## Hg2ZnTe3 in C2
PET-OMat-S (machine-learned potential) results
bulk modulus B: 16 GPa

## TaVS5 in C2/m
PET-MAD-S 1.6 (machine-learned potential) results
mean atomic volume: 31.4 Å3/atom

## CuAu-I AlInAs2
HSE06 results
calculated minimum direct band gap: 1.400 eV

## YRh3C in Pm-3m
PBE0 results
calculated Eg: 0.00 eV

## Al2SiO5 in Cmcm
PET-OMat-S (machine-learned potential) results
mean atomic volume: 9.5 Å3/atom
measured: Al2SiO5 (P-1): volume 9.13 Å³/atom (diffraction)

## Mn2SnO5 in Cmcm
PBE+U results
formation energy from the elements: -1.95 eV/atom

## Mg3ZnS4 in C2/m, (010) biaxial strain, ε = +1.2%
r²SCAN results
distance from Zn to its farthest first-shell neighbor: 2.608 angstrom
strain along the (010) plane normal: -0.651 %

## GaSe, sheet
PBE+D4 results
calculated Eg: 2.13 eV